Calculated properties

## tetragonal Zr2AuGe2 [P4/mbm, #127]
hybrid DFT (HSE06) results
theoretical bandgap energy: 0.00 eV

## Co2PtNi2Al5 [P4/mmm]
hybrid DFT (HSE06) results
theoretical bandgap energy: 0.00 eV

## Y3PdAl3Si2 [P-62m]
hybrid DFT (HSE06) results
theoretical bandgap energy: 0.00 eV

## RbLi2F3 [I4/mmm], (100) surface, 9.6 Å film
HISS results
theoretical bandgap energy: 8.47 eV

## NaLiZnO2 [C2/m], (100) surface, 10.5 Å film
DFT-LDA results
theoretical bandgap energy: 1.85 eV

## monoclinic ordered In0.4Ga0.6P0.8As0.2(010) [Cm, #8], thickness t = 8.0 Å
MS-PBEl results
theoretical bandgap energy: 1.44 eV

## rhombohedral Ru2Ir2CuAl3(10-10) [R-3m, #166], thickness t = 4.9 Å
DFT-LDA results
theoretical bandgap energy: 0.00 eV

## tetragonal Ti2Ag(100) [I4/mmm, #139], thickness t = 7.3 Å
HSEsol results
theoretical bandgap energy: 0.00 eV

## CuCd2InS4 [I-42m]
DFT (PBEsol) results
theoretical bandgap energy: 0.26 eV

## monoclinic MnCoNiSe3 [P21/m, #11], 2D sheet, 2L
PBEsol+DMFT results
theoretical bandgap energy: 0.00 eV

## hexagonal TiSe2 [P63/mmc, #194]
HSE12s results
theoretical bandgap energy: 0.00 eV
lab value: TiSe2 (1T, normal (undistorted) phase, P-3m1): band gap 0.08 eV (single crystal, ARPES)

## orthorhombic Mo2IrPt5 [Amm2, #38]
hybrid DFT (HSE06) results
theoretical bandgap energy: 0.00 eV

## TaAsTe [Immm], (100) surface, 5.4 Å film
DFT (PBEsol) results
theoretical bandgap energy: 0.00 eV

## Na4AgI5 [R-3m], (11-20) surface, 8.9 Å film
HSE12 results
theoretical bandgap energy: 4.07 eV

## Zr4NbC4, (001)-oriented film, ≈9-Å-thick layer, indices in the ordered crystal's lattice basis
HSEsol results
theoretical bandgap energy: 0.00 eV

## VO2 [Cmcm], (110) surface, 14.0 Å film
hybrid DFT (HSE06) results
theoretical bandgap energy: 1.46 eV
lab value: bulk VO2 (phase not stated): band gap 0.6 eV (insulating phase)

## TlSe-type TlS
BLYP results
theoretical bandgap energy: 0.62 eV
lab value: band gap 0.94 eV (thermal gap from electrical transport)

## tetragonal HfFe4Ge6 [I-42m, #121]
PBEsol+DMFT results
theoretical bandgap energy: 0.22 eV

## triclinic Al6B2N2As5P [P1, #1]
DFT (r2SCAN) results
theoretical bandgap energy: 0.00 eV

## ScAsTe [Pnma], (010) surface, 9.7 Å film
HISS results
theoretical bandgap energy: 0.00 eV

## Li2SiF6 [P321]
r2SCAN0 results
theoretical bandgap energy: 12.25 eV

## Cu3NiV4O14 [P1]
hybrid DFT (HSE06) results
theoretical bandgap energy: 3.09 eV

## tetragonal HoNi2Ge2 [I4/mmm, #139]
DFT (PBEsol) results
remark: not the ground state
theoretical bandgap energy: 0.00 eV

## tetragonal Pd3Au(100) [I4/mmm, #139], thickness t = 5.9 Å
hybrid DFT (HSE06) results
theoretical bandgap energy: 0.00 eV